Simulation summary

Compound	Space group	lab value	Functional	Electronic permittivity by r2SCAN
beta-SnF2	P212121	-	r2SCAN	3.24
TlCsC4O4	Cm	-	r2SCAN	3.18
orthorhombic lanthanum tantalate	-	LaTaO4 (monoclinic P21/c): electronic permittivity = 4.63 (ceramic, 300 K, infrared reflectivity fit)	r2SCAN	4.69
anti-La2O3-type magnesium nitride	-	-	r2SCAN	5.01